We ran PBEsol on Ni2Cu (space group C2/c) and found that its volume is 10.7 Å³ per atom.
We ran r2SCAN on Ge4 Si1 (space group C2/m) and found that its volume is 22.2 Å³ per atom.
We ran vdW-DF2 on Cl2 S1 Sr2 (space group C2/m) and found that its volume is 31.2 Å³ per atom.
When In1 N1 Sr1 (space group P4/nmm) is calculated with r2SCAN, the volume is 20.9 Å³ per atom.
When I2 O2 Zr1 (space group P-1) is calculated with rev-vdW-DF2 (remark: doubtful: it relaxed to a cell whose proportions differ from the given one's by over 8%), the volume is 26.4 Å³ per atom.
When As1 Bi1 Hf2 Sc2 (space group Imma) is calculated with PET-OMAD-S (machine-learned potential), the volume is 21.4 Å³ per atom.
When Nb3MoCoNiCu2 (space group Pmm2) is calculated with SevenNet-l3i5 (machine-learned potential) (remark: doubtful: it relaxed to a cell whose proportions differ from the given one's by over 8%), the volume is 14.5 Å³ per atom.
We ran PBEsol on TiAu3Zn2 (space group P4/mmm) and found that its volume is 15.7 Å³ per atom.
We ran r2SCAN on S1 Sc2 (space group P4/nmm) and found that its volume is 20.6 Å³ per atom.
We ran LDA on Mg1 S1 Se1 Zn1 (space group Pm) and found that its volume is 21.7 Å³ per atom.
We ran r2SCAN+D3(BJ) on BiBr3 (space group R-3) and found that its volume is 35.6 Å³ per atom. Measurements on BiBr3 (C2/m) find a volume of 36.37 Å³/atom (diffraction).
When Cu2 Fe1 Se4 Si1 (space group Fmm2) is calculated with PBEsol (remark: not the ground state), the volume is 20.4 Å³ per atom.
When hexagonal ZnTiO3 is calculated with r2SCAN, the volume is 10.3 Å³ per atom.
We ran r2SCAN on Al3 As2 P1 (space group Imm2) and found that its volume is 22.0 Å³ per atom.
When Se2 Ti3 (space group I4/mmm) is calculated with r2SCAN+D3(BJ), the volume is 18.3 Å³ per atom.
When F6 Lu1 Rb3 (space group C2/m) is calculated with r2SCAN, the volume is 20.5 Å³ per atom.
When Ge1 Sc2 Te4 (space group I-4m2) is calculated with r2SCAN, the volume is 29.2 Å³ per atom.
When MoCoNiSi3 (space group Pm) is calculated with PBEsol, the volume is 13.4 Å³ per atom.
When Al4 Mg1 Sr1 (space group P6/mmm) is calculated with r2SCAN, the volume is 22.4 Å³ per atom.
We ran PBEsol on BaSrCaLaTe4 (space group P2/m) and found that its volume is 34.9 Å³ per atom.
When Ge3Sn5 (space group I-42m) is calculated with PBEsol, the volume is 30.1 Å³ per atom.
When rock-salt YN is calculated with MS-B86bl, the volume is 14.8 Å³ per atom. As measured, it has a volume of 14.65 Å³/atom (diffraction).
We ran PET-OMat-S (machine-learned potential) on TiNbSi4 (space group F222) and found that its volume is 14.5 Å³ per atom.
We ran r2SCAN on Ba1 Si1 Sr1 (space group F-43m) and found that its volume is 40.1 Å³ per atom.